| compound | symmetry | case | method | remark | result | expt. |
|---|---|---|---|---|---|---|
| CsRbH2Cl4 | I422, no. 97 | under 1 GPa | HSE06 | - | lattice constant a 7.164 Å; lattice constant c 8.523 Å; density 2.750 g/cm³; mean distance to the nearest neighbour 2.023 Å; shortest distance from Cl to its first shell of neighbours 1.546 Å; longest distance from Cl to its first shell of neighbours 1.546 Å | - |
| LaYAsSb | R3m, no. 160 | - | HISS | - | density of states within about 0.2 eV of the Fermi level 0.061 states/eV per atom | - |
| CoPdAu2In | P3m1 | -2% uniaxial strain along [0001] | PBEsol | - | net moment 0.00 μB/atom | - |
| ZrV5 | Cmmm, no. 65 | - | MACE-MPA-0 (machine-learned potential) | without LO-TO splitting | top optical phonon 248 cm-1 | - |
| Ti2SnPtS8 | P3m1, no. 156 | - | rev-vdW-DF2 | - | energy of formation -0.96 eV/atom | - |
| ordered Ga0.5Al0.5As | P3m1, no. 156 | - | PBEsol | - | hole mass (harmonic mean over directions) 0.167 m_e | - |
| In3Ga4BN8 | P3m1, no. 156 | - | r²SCAN | - | calculated band gap 0.63 eV | - |
| W8SiC3 | R-3m | - | r²SCAN | doubtful: two programs disagree under PBEsol | refractive index at 589 nm 3.041; extinction coefficient at 589 nm 3.132; extinction coefficient at 193 nm 2.702 | - |
| TiFePtNi | P4mm, no. 99 | - | PBEsol | - | volume 13.1 Å³/atom | - |
| VCrGaC | P3m1, no. 156 | 33% unlike-species pairs, P3m1 ordering | PBEsol | - | volume 11.2 Å³/atom | - |
| NaBaTiBiO6 | F-43m, no. 216 | -1% (001) biaxial strain | DD-RSH-CAM | - | calculated band gap 3.32 eV | - |
| Zr3Pd3Al2Ga | Amm2, no. 38 | 50% unlike-species pairs, Amm2 ordering | r²SCAN | - | energy of formation -0.81 eV/atom | - |
| Fe3Co5Pd2 | P3m1, no. 156 | - | PET-OMat-S (machine-learned potential) | - | elastic constant C44 34.62 GPa; Poisson's ratio (Hill average) 0.238; longitudinal speed of sound in a polycrystal 3.776 km/s; transverse speed of sound in a polycrystal 2.214 km/s; elastic Debye temperature 317.9 K | - |
| K2Ge2Se5 | P21/c | - | PBEsol | - | mean electron mass 0.37 m_e | - |
| AgNi2IO6 | R3, no. 146 | - | PBEsol | not the ground state | elastic constant C44 19.69 GPa; largest spin moment on one atom 1.544 μB; Poisson's ratio (Hill average) 0.394; longitudinal speed of sound in a polycrystal 5.278 km/s; transverse speed of sound in a polycrystal 2.211 km/s; elastic Debye temperature 331.2 K | - |
| Li3MgRu4Zn4 | Cm | - | PET-OMat-S (machine-learned potential) | - | shear modulus (Hill average) 40.80 GPa; Young's modulus (Hill average) 109.2 GPa; Poisson's ratio (Hill average) 0.338; longitudinal speed of sound in a polycrystal 4.844 km/s; transverse speed of sound in a polycrystal 2.396 km/s; elastic Debye temperature 333.5 K | - |
| HfSi | F-43m, no. 216 | - | r²SCAN | - | volume 27.5 Å³/atom | HfSi (Pnma): volume 16.97 Å³/atom (diffraction) |
| PdB2SiO6 | R-3, no. 148 | - | GAM | - | energy of formation -1.59 eV/atom | - |
| InAl4N2P3 | R3m, no. 160 | +2% (0001) biaxial strain | optPBE-vdW | - | energy relative to the unstrained cell 8.280 meV/atom; mean in-plane stress, positive in tension 3.716 GPa | - |
| NaHSe | P21/m, no. 11 | shear strain of +0.75% between the [001] and [010] directions | HSE06 | - | mean distance to the nearest neighbour 1.888 Å; shortest distance from H to its first shell of neighbours 1.471 Å; longest distance from H to its first shell of neighbours 1.471 Å | - |
| AuHg2AlSe4 | I-42m, no. 121 | - | PET-OMat-S (machine-learned potential) | without LO-TO splitting | top optical phonon 318 cm-1 | - |
| TiScBr6 | R-3, no. 148 | - | PBEsol | - | energy of formation -1.55 eV/atom | - |
| C14H24N2NiO15P4 | C2/c, no. 15 | under 1.5 GPa | HSE06 | - | calculated band gap 4.05 eV | - |
| YRu | P63/mmc | - | PBEsol | - | volume 22.3 Å³/atom | - |